HSE06 hybrid DFT run on PbWO4 (I41/amd, No. 141) finished: theoretical smallest direct gap = 4.881 eV, shear modulus (Hill average) = 17.89 GPa, Young's modulus (Hill average) = 49.23 GPa, elastic constant C11 = 108.1 GPa, elastic constant C12 = 28.85 GPa, elastic constant C13 = 49.11 GPa [observed: PbWO4 (scheelite, I41/a): band gap 3.9 eV]
r2SCAN meta-GGA run on KTaO3 (Pnma), at 3 GPa finished: theoretical smallest direct gap = 2.604 eV [observed: KTaO3 (Pm-3m) at ambient pressure: smallest direct gap 4.35 eV (single crystal, spectroscopic ellipsometry)]
TPSS run on NaSrRhF6 (P312, No. 149), under biaxial strain of +1.6% in the (0001) plane finished: theoretical smallest direct gap = 2.443 eV
HSE06 hybrid DFT run on CaLaCuAsP (Cm, No. 8) finished: theoretical smallest direct gap = 1.456 eV
HSE06 hybrid DFT run on PbTe2 (Pa-3) finished: theoretical smallest direct gap = 1.144 eV
GW (G0W0 from HSE06) run on Zn3InAlS6 (R3, No. 146), fixed Zn3InAlSe6 cell finished: theoretical smallest direct gap = 3.301 eV
HSE06 hybrid DFT run on pyrite-type GeN2 (Pa-3, No. 205), -1% uniaxial strain parallel to [111] finished: theoretical smallest direct gap = 4.680 eV, median energy of the optical transitions = 10.44 eV, energy relative to the unstrained cell = 1.831 meV/atom, uniaxial stress, positive in tension = -6.560 GPa
HSE06 hybrid DFT run on ZnSe (P42/mnm, No. 136) finished: theoretical smallest direct gap = 2.471 eV, hole mass (harmonic mean over directions) = 0.373 m_e [observed: ZnSe (zincblende, F-43m): band gap 2.7 eV (298 K), hole mass 0.6 m_e]
HSE06 hybrid DFT run on Li2BaPH (Cmcm, No. 63) finished: theoretical smallest direct gap = 1.909 eV
DD-RSH-CAM run on CBr3F (Pnma), at 6 GPa finished: theoretical smallest direct gap = 5.806 eV
TPSSh run on Xe (Im-3m), at 1.5 GPa finished: theoretical smallest direct gap = 7.461 eV [observed: Xe (fcc, Fm-3m) at ambient pressure: band gap 9.3 eV]
HSE06 hybrid DFT run on Sr2SnO4 (P21/c), +1.6% uniaxial strain along [010] finished: theoretical smallest direct gap = 4.060 eV [observed: unstrained Sr2SnO4 (Cmce): optical gap 4.6 eV (roughly, at an unstated temperature, by optical absorption)]